Calculated properties

Crystal; Space group; System; Functional; Result; experiment
ScSbSeTe2; -; 2D sheet, biaxial in-plane strain ε = +1%; GGA-PBEsol; "hole mass (harmonic mean over directions) 0.206 m_e; energy relative to the unstrained cell 1.503 meV/atom; mean in-plane stress, positive in tension 0.818 N/m"; -
ordered CdSe0.5Te0.5; R3m; (0001)-plane biaxial strain: -1.5%; Stillinger-Weber (force field); "energy relative to the unstrained cell 4.211 meV/atom; mean in-plane stress, positive in tension -1.448 GPa"; -
YAl3N4; Cmmm; (001)-plane biaxial strain: +1.5%; PBE0@PBE; calculated band gap 3.72 eV; -
ZrSiC2; P63mc; -; GGA-PBE; hole mass (harmonic mean over directions) 0.700 m_e; -
Mo6GaSb; Pm-3; -; rev-vdW-DF2; density of states within about 0.2 eV of the Fermi level 0.515 states/eV per atom; -
WMoC2; P63/mmc; +0.75% biaxial strain in the (0001) plane; DFT-LDA; density of states within about 0.2 eV of the Fermi level 0.302 states/eV per atom; -
cubic perovskite PbSnO3; Pm-3m; at 9 GPa; GGA-PBE; volume 13.2 Å³ per atom; PbSnO3 (Fd-3m) at ambient pressure: volume 15.39 Å³/atom (diffraction)
vacancy-ordered double perovskite Cs2SnI6; -; -; GGA-PBEsol; volume 42.9 Å³ per atom; volume 43.67 Å³/atom (293 K, diffraction)